DFT results

TiS2 (space group P-3m1), on the lattice of TiSe2 / PBE+D3(BJ) / min. optical phonon freq. at Γ (imag. as negative) 92.35 cm^-1
ordered In0.5Al0.5N (space group Pmn2_1) / PBE+D2 (remark: doubtful) / ε_∞ (isotropic average) 6.120 / isotropically averaged refractive index n(λ → ∞) 2.474
In3AlGa2P3As3 (space group P31c) / MACE-MPA-0+D3(BJ) (machine-learned potential) / bulk elastic modulus 67 GPa
GeSnSi4N8 (space group P1), uniaxial [100] strain of -1.2% / DFT (PBEsol) / lattice parameter a 5.705 Å / b lattice parameter 5.806 Å / unit-cell parameter c 5.816 Å / density 4.632 g cm⁻³ / mean distance to the closest neighbouring atom 1.758 Å / shortest Si nearest-neighbour distance 1.697 Å
Tm2Mn3Sn5 (space group Cmc2_1) / DFT (PBE) / volume 21.7 Å3/atom
ordered Ga0.5Al0.5N (space group P3m1) / r2SCAN+rVV10 / computed lowest direct band-gap energy E_dir 3.189 eV
IrNiCu (space group P3m1) / DFT-LDA (remark: doubtful: it includes the strain energy of another functional's geometry) / formation energy per atom 0.14 eV atom⁻¹
Sc5In2N7 (space group Immm), ordered Immm structure with 48% unlike-atom pairs / DFT (PBE) / computed lowest direct band-gap energy E_dir 0.938 eV
ZrZnP (space group P-62m) / SevenNet-l3i5 (machine-learned potential) / Voigt–Reuss–Hill shear modulus 25.50 GPa / Young's modulus E in the Hill approximation 71.67 GPa / elastic modulus C11 158.9 GPa / elastic modulus C12 123.5 GPa / elastic modulus C13 96.97 GPa / elastic modulus C33 181.3 GPa
Ti2MnFe (space group P4/mmm), +2.25% equibiaxial strain in (001) / PBE+D2 / DOS near E_F (about ±0.2 eV) 0.630 states/eV per atom / ⟨v_F⟩ 3.806 10⁵ m/s / electron spin polarization in an energy window around E_F -52.35 % / max. atomic spin moment m_s 0.818 Bohr magnetons
ordered HgS0.6Se0.4 (space group R3m), +2% equibiaxial strain in (0001) / MACE-MPA-0+D3(BJ) (machine-learned potential) / volume 28.0 Å3/atom
Cd2Sn2GeO8 (space group C2/m) / r2SCAN meta-GGA (remark: doubtful) / hole effective mass m_h* harmonically averaged over directions 1.834 m_0
Nb2CN (space group P3m1), ε = +3.6% along [1-100], all other strain components zero / PET-OMat-S (machine-learned potential) / strain energy 14.72 meV/atom / uniaxial normal stress (compression negative) 9.423 GPa
RbLiAu2 (space group P4/mmm), at 2 GPa / MS2 / DOS near E_F (about ±0.2 eV) 0.220 states/eV per atom
tetragonal ZrOS (space group P4/nmm), +1% biaxial strain in the (001) plane / DFT-LDA / volume 13.3 Å3/atom; vs lab value: unstrained ZrOS (P213): volume 15.40 Å³/atom (diffraction)
Mg7ZnSe8 (space group Cmmm) / DFT (PBEsol) (remark: without LO-TO splitting) / ω_max(Γ) 322 cm^-1
AlInGa2As4 (space group P-4m2), -0.75% uniaxial strain along [110] / MACE-MPA-0 (machine-learned potential) / strain energy 0.177 meV/atom / uniaxial normal stress (compression negative) -0.304 GPa
RuNiSi (space group F-43m) / WC (remark: doubtful: it includes the strain energy of another functional's geometry) / formation energy per atom 0.04 eV atom⁻¹
Ba3Al3SiGe2 (space group R32), +4.5% equibiaxial strain in (0001) / SCAN / DOS near E_F (about ±0.2 eV) 0.546 states/eV per atom
Ga4AlNAs4 (space group R3m) / DFT (PBEsol) / volume 20.4 Å3/atom
Mg4V6WO16 (space group I-43m) / r2SCAN meta-GGA / net magnetization 0.44 μB per atom
ReVS3Te (space group Pmn2_1) / DFT-LDA (remark: doubtful: it includes the strain energy of another functional's geometry) / formation energy per atom -0.78 eV atom⁻¹
ordered Sc0.5Al0.5N (space group R3m) / DFT (PBEsol) / low-frequency dielectric constant 11.2
MnTe2 (space group Pa-3) / MACE-MPA-0 (machine-learned potential) / formation energy per atom -0.19 eV atom⁻¹; vs lab value: formation enthalpy -125 kJ/mol (at 298 K, from electromotive forces at 300–450 K)
K2NiF4-type SRO214, -1.5% equibiaxial strain in (001) / DFT (PBEsol) / DOS near E_F (about ±0.2 eV) 0.428 states/eV per atom / strain energy 7.521 meV/atom / mean biaxial stress (tension positive) -6.103 GPa
ordered Hf2.5Zr2.5Pt3 (space group Amm2) / DFT (PBEsol) / DOS near E_F (about ±0.4 eV) 0.955 states/eV per atom
GaB3As2Sb2 (space group P3m1) / SevenNet-l3i5 (machine-learned potential) / volume 17.9 Å3/atom
CsKNiF6 (space group F-43m) / DFT (PBEsol) / min. optical phonon freq. at Γ (imag. as negative) 58.14 cm^-1
K8SeO3 (space group Pm-3m) / DFT (PBE) / Voigt–Reuss–Hill shear modulus 6.49 GPa / Young's modulus E in the Hill approximation 17.73 GPa / elastic modulus C11 47.85 GPa / elastic modulus C12 9.22 GPa / elastic modulus C44 2.46 GPa
AlB3N3As (space group Pmm2) / PBE+D3(BJ) / formation energy per atom -0.07 eV atom⁻¹
Al6N5Sb (space group P3m1) / RPBE / DOS near E_F (about ±0.4 eV) 0.103 states/eV per atom
BiFeO3 (space group P4mm) / DFT (PBE) (remark: doubtful: it includes the strain energy of another functional's geometry) / formation energy per atom -1.14 eV atom⁻¹